DFT results

| Crystal | Space group | Case | Functional | Remark | Result | measured |
|---|---|---|---|---|---|---|
| PbVSe3 | P6_3/mmc, hexagonal | - | PBE | - | DOS within ~0.4 eV of EF 0.720 states/eV per atom; spin polarization near the Fermi level 53.40 %; largest on-site spin moment 0.657 Bohr magnetons | - |
| layered hexagonal AlN | - | (0001)-oriented surface, t_film = 6.3 Å | HSE06@PBE | - | EA 1.93 eV | AlN (wurtzite, P63mc): electron affinity 1.9 eV (298 K) |
| CuInF4 | C2/m, monoclinic | (100)-oriented surface, t_film = 10.3 Å | PBEsol | - | work function 5.25 eV | - |
| TiNbGe4 | F222, orthorhombic | - | r²SCAN | - | cell volume per atom 16.0 Å^3/atom | - |
| epsilon-Ag3Sn | Pmmn | - | PBE | - | DOS within ~0.4 eV of EF 0.264 states/eV per atom | - |
| Sr2NBr | R-3m | - | r²SCAN | - | a 3.937 Å; c 22.00 Å | a = 3.932, c = 21.838 Å (diffraction) |
| Mg3Hf3Tl2 | Amm2, orthorhombic | neutral antisite magnesium on the thallium sublattice (Mg_Tl) (site 1 of 2), 32-atom supercell | LDA | - | DOS within ~0.4 eV of EF 0.649 states/eV per atom | - |
| TiO2(B) | C2/m | (001) surface, 6.3 Å film | SevenNet-0 (machine-learned potential) | - | E_surf 0.34 J m-2 | TiO2 (rutile, P42/mnm): mean surface energy 2.2 J/m² (calorimetry) |
| ScAlO3 | R3c, rhombohedral | (11-20)-oriented surface, t_film = 7.6 Å | PBE | - | IP 6.53 eV | - |
| ordered Mg0.5Zn0.5Se | P3m1, trigonal | indium substituting for zinc (In_Zn), 1 in every 9 substituted | PBE | doubtful | ΔE_sub 1.04 eV | - |
| SiSn | Pmma | (100) surface, 16.6 Å film, hydrogen-capped | PBE | - | EA 3.75 eV | - |
| B3As2Sb | P3m1, trigonal | neutral vacant arsenic site (Va_As) (site 1 of 2), 24-atom simulation cell, with respect to the elemental phases | PET-OMat-S (machine-learned potential) | - | formation energy 4.04 eV | - |
| ordered K0.5Na0.5H | P4/mmm, tetragonal | (110)-oriented surface, t_film = 7.7 Å | optB88-vdW | - | IP 3.79 eV | - |
| CuPt-ordered Ga0.5Al0.5As | R3m, rhombohedral | antimony substituting for arsenic (Sb_As) (next to 1 Al and 3 Ga), 1 in every 14 substituted | PBEsol | - | ΔE_sub 0.57 eV | - |
| ordered Si0.5Ge0.4375Sn0.0625 | Cm, monoclinic | neutral antisite tin on the silicon sublattice (Sn_Si) (site 5 of 8), 48-atom supercell | HSE06 | - | calculated largest eigenvalue gap in the neighborhood of the Fermi level 0.742 eV; calculated energy of the lowest unoccupied state relative to the highest occupied state 0.742 eV | - |
| InGa4P5 | Imm2 | - | PBE | - | cell volume per atom 21.9 Å^3/atom | - |